ordered Ge0.75Si0.25 (R-3), neutral Ge self-interstitial, 64-atom host supercell by GFN1-xTB (tight binding) (remark: doubtful: the cell, or its vacuum, may be too small for this result) → N(E) within ~0.4 eV of E_F 0.267 states/eV per atom
post-perovskite GeMgO3 (Cmcm), (110) surface, t_film = 8.1 Å by HISS+SOC → calculated smallest direct gap 4.719 eV [observed: bulk GeMgO3 (Pbca): optical gap = 5.68 eV (polycrystal, 295 K, diffuse reflectance)]
Cu4Te4Ti (I-42m), neutral Ti vacancy, 36-atom host supercell by HSE06 (remark: doubtful: the moment doesn't fit the electron count, so bands are partly filled on this k-mesh) → calculated maximum gap around the Fermi energy 0.745 eV, calculated highest occupied to lowest unoccupied eigenvalue gap 0.000 eV, total spin moment per cell 1.512 μB, maximum local spin moment 0.140 μB
ordered W0.6Mo0.4 (R-3m), (0001) surface, t_film = 9.1 Å by r²SCAN → electron work function 4.06 eV